Simulation summary

formula & symmetry & case & measured & theory & remark & result \\
\hline
RbTaSCl4 & C2 & ε_biax = +2% in the (010) plane, all other strains zero & - & r2SCAN & - & total (electronic + ionic) dielectric constant 6.8 \\
Rh2PtNiAl4 & R-3m & - & - & PBEsol & - & ΔH_f -0.91 eV per atom \\
HfTe2 & P63mc & -1% biaxial strain in the (0001) plane & - & rVV10 & - & average volume per atom 31.4 Å^3/atom \\
AgAuCd2Ga2Te6 & P1 & - & - & r2SCAN & - & average distance from Au to its 4 nearest neighbors 2.743 Å \\
AgCuIn2S2Te2 & C2 & - & - & HSE06 & - & average volume per atom 27.4 Å^3/atom \\
ScZrCdZn & P4mm & - & - & r2SCAN+D3(BJ) & - & electronic DOS in a window of about ±0.2 eV centered on the Fermi energy 0.754 states/eV per atom; mean Fermi speed 2.499 10⁵ m/s \\
KAuSe & Pnma & - & - & r2SCAN & - & ΔH_f -0.84 eV per atom \\
Cs2PdH2 & I4/mmm & - & - & r2SCAN & - & average volume per atom 27.1 Å^3/atom \\
Ba4PBiO & I4mm & - & - & PBEsol & - & hole effective mass m_h* harmonically averaged over directions 0.222 m₀; G_VRH 17.48 GPa; Hill Young's modulus E_H 45.36 GPa; single-crystal elastic constant C11 59.96 GPa; single-crystal elastic constant C12 30.48 GPa \\
RaCaSe2 & R-3m & - & - & SOGGA & - & hole effective mass m_h* harmonically averaged over directions 0.386 m₀; G_VRH 24.62 GPa; Hill Young's modulus E_H 62.18 GPa; single-crystal elastic constant C11 70.88 GPa; single-crystal elastic constant C12 24.74 GPa \\
Cs3K2AgSb2 & R-3m & ε_biax = -1.5% in the (0001) plane & - & PET-OMAD-S (machine-learned potential) & - & wavenumber of the lowest-lying optical phonon at the Brillouin zone centre (negative if imaginary) 38.84 1/cm \\
InAl3N4 & R3m & - & - & r2SCAN & - & average volume per atom 11.6 Å^3/atom \\
Hg2MgSeTe2 & Cm & - & - & PBEsol & - & G_VRH 13.07 GPa; Hill Young's modulus E_H 35.54 GPa; Poisson's ratio (Hill) 0.359; isotropic aggregate V_P 3.009 km s⁻¹; aggregate shear-wave velocity V_S 1.410 km s⁻¹; θ_D^el 148.9 K \\
PB3O6 & C2 & - & - & PBE0 & - & calculated smallest valence-to-conduction band gap at the same k-point 6.901 eV \\
NbS & P-6m2 & ε_biax = +2% in the (10-10) plane & - & r2SCAN & - & electronic DOS in a window of about ±0.2 eV centered on the Fermi energy 0.630 states/eV per atom; mean Fermi speed 5.652 10⁵ m/s; E_strained − E_unstrained 13.62 meV atom⁻¹; direction-averaged in-plane stress σ_ip (positive for tension) 6.870 GPa \\
LiHfSe2 & P-3m1 & - & - & SCAN+rVV10 & - & electronic DOS in a window of about ±0.4 eV centered on the Fermi energy 0.350 states/eV per atom \\
SrAgSeCl & P4/nmm & - & - & SCAN0 & - & calculated band gap E_g 3.01 eV \\
BaLaZn2Si2 & P-3m1 & ε_biax = -2% in the (0001) plane & - & HSE06 & - & calculated band gap E_g 0.00 eV \\
Sr3Ag2Cu2P4 & P-3m1 & - & - & rMS-RPBEl & doubtful: it includes the strain energy of another functional's geometry & ΔH_f -0.55 eV per atom \\
Co2Ni2GaHg3 & Fmmm & - & - & MACE-MPA-0 (machine-learned potential) & - & ΔH_f 0.26 eV per atom \\
ordered Zr0.5Ti0.5Se2 & P2/m & ε_biax = +3% in the (100) plane, all other strains zero & - & optB88-vdW & - & calculated band gap E_g 0.00 eV \\
Ga5Al3TeSe7 & P3m1 & -2.25% biaxial strain in the (0001) plane & - & HISS+SOC & - & calculated smallest valence-to-conduction band gap at the same k-point 1.389 eV \\
ordered Hf0.5Ti0.5Au & P4mm & - & - & LDA & - & average volume per atom 17.2 Å^3/atom \\
In & Im-3m & - & In (I4/mmm): volume = 26.14 Å³/atom (diffraction) & rev-vdW-DF2 & - & average volume per atom 27.1 Å^3/atom \\